GAM predicts that CsCl-type InPd has a volume of 18.5 Å³/atom.
SevenNet-l3i5 (machine-learned potential) gives AuIrBa2 (No. 160) ((0001) plane strained biaxially by +1.2%) a volume of 39.0 Å³/atom.
r2SCAN+rVV10 predicts that FeSi2C6P6 (No. 162) has a volume of 17.8 Å³/atom.
PBEsol gives RhSi (No. 12) a volume of 12.9 Å³/atom. In the lab, RhSi (P21/c) shows a volume of 13.04 Å³/atom (diffraction).
MACE-MPA-0 (machine-learned potential) predicts that VNb2N3 (No. 8) ([100] axis strained uniaxially by +2.4%) has a volume of 10.3 Å³/atom.
MACE-MPA-0 (machine-learned potential) gives magnetite (Fe3O4) (No. 227) ([110] axis strained uniaxially by -1%) a volume of 11.5 Å³/atom. In experiments on unstrained Fe3O4 (Fd-3m), the volume is 10.51 Å³/atom (14 K, diffraction).
PET-OMat-S (machine-learned potential) predicts that SnCu6 (No. 166) has a volume of 13.4 Å³/atom.
r²SCAN gives InBPAs (No. 31) a volume of 19.0 Å³/atom.